Simulation summary

Ni2PdPtSi2 (P3m1) | PET-OMat-S (machine-learned potential) | C44 55.34 GPa | Poisson's ratio from the Hill-averaged bulk and shear moduli 0.355 | longitudinal sound velocity v_l (polycrystalline) 4.515 km s⁻¹ | transverse acoustic velocity v_T in polycrystalline form 2.141 km s⁻¹ | Θ_D (elastic) 301.5 K
Al3CoIr2Ti3 (P-62m) | PBEsol+SOC | magnetic moment 0.0 Bohr magnetons per atom
AlInPAs (Pmm2), under biaxial strain of +3% in the (001) plane | PET-OMAD-S (machine-learned potential) | volume 25 A^3/atom
Na2RbSbO4 (I-42m) | DFT (LDA) | lowest Γ-point phonon frequency excluding acoustic modes (imaginary reported as negative) 111.3 1/cm | relative permittivity ε_r (electronic contribution, averaged over directions) 3.003 | orientationally averaged refractive index in the long-wavelength limit 1.733 | Δn (n_e − n_o) 0.022
NbTaMg4N6 (Cm) | RPA@r²SCAN (remark: doubtful: the cell and its end members may not have kept one structure) | energy of mixing ΔE_mix (reference states: Mg2TaN3 and Mg2NbN3, both in space group Cmc21) 19.28 meV/atom
GaPdCaBa (R3m) | DFT (r2SCAN) | volume 33 A^3/atom
Sn3Co2Mn (Cmmm) | DFT-PBEsol (remark: without LO-TO splitting) | highest optical phonon frequency at Γ 271 1/cm
MnNb4 (I4/m) | DFT-PBEsol (remark: without LO-TO splitting) | highest optical phonon frequency at Γ 258 1/cm
BaNi2As2 (C2/m) | hybrid DFT (HSE06) (remark: doubtful: it includes the strain energy of another functional's geometry) | enthalpy of formation -0.7 eV/atom
Ni2V2GeSi (P4mm) | RPA@r²SCAN | enthalpy of formation -0.4 eV/atom
Ba2RbSbO (P4/mmm), same cell size and shape as KBa2SbO | hybrid DFT (HSE06) | theoretical direct band gap 0.786 eV
CdAg2GeSe3Te (Cm), under biaxial strain of +1.6% in the (010) plane | DFT (LDA) | strain energy per atom 3.363 meV/atom | average in-plane stress (σ_xx + σ_yy)/2 (tensile > 0) 1.319 GPa
Sr2AgZn (P4/mmm) | SG4 | near-Fermi-level density of states (DOS, window half-width ≈ 0.2 eV) 0.866 states/eV per atom
NbAg3S2Te2 (C2) | DFT (r2SCAN) | lowest Γ-point phonon frequency excluding acoustic modes (imaginary reported as negative) 24.01 1/cm
B3N2P (C222) | LC-ωPBE | theoretical band-gap energy 7.5 eV
W3Ta2Nb (P4/mmm) | PBEsol+DMFT | largest long-lived d-shell local moment in the paramagnetic state 0.000 μ_B | maximum instantaneous local moment of a d shell 1.703 μ_B | effective mass enhancement 1.011
Pt5Pd3B4 (Cm) | DFT (r2SCAN) | mean Pd–neighbor distance (3 nearest neighbors) 2.172 angstrom | mean Pt–neighbor distance (3 nearest neighbors) 2.127 angstrom
InAl3PAs3 (Cm) | hybrid DFT (HSE06) | near-Fermi-level density of states (DOS, window half-width ≈ 0.4 eV) 0.305 states/eV per atom | energy of mixing ΔE_mix (reference states: In4PAs3 and Al4PAs3, both in space group C2/m) 20.68 meV/atom
PbCuSr2Te4 (P2/m) | DFT-PBEsol (remark: without LO-TO splitting) | highest optical phonon frequency at Γ 161 1/cm
AlLuCO (R-3m) | DFT (r2SCAN) | directionally averaged hole effective mass (harmonic mean) 0.403 m0
Na2LiS3 (Cm) | DFT-PBEsol | transverse acoustic velocity v_T in polycrystalline form 2.223 km s⁻¹ | Θ_D (elastic) 266.1 K
Sn2Ni3Ag2 (R-3m) | HISS+SOC | theoretical band-gap energy 0.0 eV
Mo3SSe4Te (Cm), -2.4% biaxial strain in the (100) plane | PET-OMat-S+D3(BJ) (machine-learned potential) | lowest Γ-point phonon frequency excluding acoustic modes (imaginary reported as negative) 82.97 1/cm
AuZrGe2 (P4/mmm) | LAK | volume 19 A^3/atom
TiSi4TaC6 (P3m1), -1.2% biaxial strain in the (10-10) plane | r²SCAN+SOC | volume 11 A^3/atom
FrPtCl5F (Cm) | PET-MAD-S 1.6 (machine-learned potential) (remark: doubtful: the cell and its end members may not have kept one structure) | energy of mixing ΔE_mix (reference states: FrPtF6 and FrPtCl6, both in space group R-3m) -16.00 meV/atom
beryllium hydride (I-42d) | SevenNet-l3i5 (machine-learned potential) | volume 9 A^3/atom; vs experiment: BeH2 (Ibam): volume 8.09 Å³/atom (diffraction)
Zn2Mg3STe4 (Cm) | DFT-PBEsol | Θ_D (elastic) 213.6 K
SnCdAu2SeTe3 (Cm) | vdW-DF3-opt2 | theoretical band-gap energy 0.0 eV
CdTlNaSe2 (C2/m) | DFT (r2SCAN) | theoretical band-gap energy 1.4 eV
CsRb2Au3 (P4/mmm) | DFT-PBEsol | bulk modulus B 16 GPa
Ga5BN6 (P3m1) | PET-OMAD-S (machine-learned potential) | enthalpy of formation -0.5 eV/atom